DFT results

With PET-OMat-S (machine-learned potential), we obtain for Ta3Co4Ge4 [No. 71] a mean atomic volume of 14.0 Å^3/atom. With DFT-r2SCAN, we obtain for PbAs2O6 [No. 162] a harmonic average of the effective mass of holes over crystal directions of 0.609 m0. With DFT-PBEsol, we obtain for CrMoB8 [Pmn21] (at 8 GPa) an electronic density of states near the Fermi level (within about 0.4 eV) of 0.104 states/eV per atom. With DFT (LDA), we obtain for CdSn2O2I2 [C2/m] (on the lattice of CdSn2O2Br2) a calculated smallest direct gap of 1.185 eV. With r2SCAN+D3(BJ)-ATM, we obtain for Ca6SO2Cl6 [No. 162] a harmonic average of the effective mass of holes over crystal directions of 1.433 m0. Calculations on TiTaV2O6 [No. 146] with WC (remark: doubtful: it includes the strain energy of another functional's geometry) yield a formation enthalpy of -2.59 eV per atom. With DFT-r2SCAN, we obtain for Sn2BO3Br [No. 150] a formation enthalpy of -1.74 eV per atom. Calculations on Y3TaSe7 [No. 63] with r2SCAN-L yield a calculated smallest direct gap of 0.667 eV. With optB86b-vdW, we obtain for Sc2RuPd [No. 225] an electronic density of states near the Fermi level (within about 0.2 eV) of 0.375 states/eV per atom, an average v_F of 4.729 10⁵ m/s, a Voigt–Reuss–Hill shear modulus of 54.35 GPa, a Hill Young's modulus E_H of 144.4 GPa, an elastic stiffness coefficient c11 of 208.8 GPa and an elastic stiffness coefficient c12 of 106.3 GPa. Calculations on ZrMn2Zn3 [P4/mmm] (-3% biaxial strain in the (001) plane) with DFT (LDA) yield a net spin moment of 0.00 μB/atom. With vdW-DF-cx, we obtain for cubic Pb2ScTaO6 [No. 225] (remark: doubtful: it includes the strain energy of another functional's geometry) a formation enthalpy of -2.57 eV per atom. With DFT (LDA), we obtain for TiMoS2Te2 [No. 187] (+0.75% isotropic strain within the (0001) plane) (remark: doubtful: the smearing may have much effect on the result) a net spin moment of 0.00 μB/atom. With DFT-r2SCAN, we obtain for Fe3Ru5 [P2/m] a mean atomic volume of 13.0 Å^3/atom. Calculations on ordered CdS0.25Te0.75 [No. 156] with DFT-r2SCAN yield a K_0 of 43 GPa. Calculations on TaMoIr2Co4 [No. 38] with DFT-HSE06 (remark: doubtful: the cell isn't fully relaxed) yield a calculated E_g of 0.00 eV. With SG4, we obtain for TaWIrRh5 [No. 38] a mean atomic volume of 14.1 Å^3/atom. With HSE06+D3, we obtain for ScInTe3 [No. 36] (-4.5% uniaxial deformation along [100]) a calculated E_g of 0.90 eV. With B1WC, we obtain for AuCl3 [No. 14] (under 0.5 GPa) a calculated E_g of 2.29 eV. With MS1, we obtain for Hf3V [Cmcm] an electronic density of states near the Fermi level (within about 0.2 eV) of 1.210 states/eV per atom. Calculations on Ta2Ir5Mn [No. 38] with DFT-r2SCAN yield a net spin moment of 0.41 μB/atom. With PET-OMAD-S+D3(BJ) (machine-learned potential), we obtain for cubic Cu3N (+1.6% isotropic strain within the (110) plane) a mean atomic volume of 13.2 Å^3/atom. In experiments on unstrained Cu3N (Pm-3m), the volume is 13.87 Å³/atom (diffraction). Calculations on Y5Nb2O12 [No. 12] (+1% isotropic strain within the (001) plane) with DFT-PBEsol yield an electronic density of states near the Fermi level (within about 0.4 eV) of 0.081 states/eV per atom, an E(ε) − E(0) of 2.209 meV/atom and an avg. in-plane stress (+ = tension) of 2.891 GPa. Calculations on Mg2HgSe2Te [Cm] with DFT-PBEsol yield a formation enthalpy of -0.77 eV per atom. Calculations on MgCd4O5 [I4/m] (-1% uniaxial strain along [100]) with DFT-HSE06 yield a calculated smallest direct gap of 2.558 eV, an E(ε) − E(0) of 0.626 meV/atom and an applied uniaxial stress (σ > 0 for tension) of -1.500 GPa.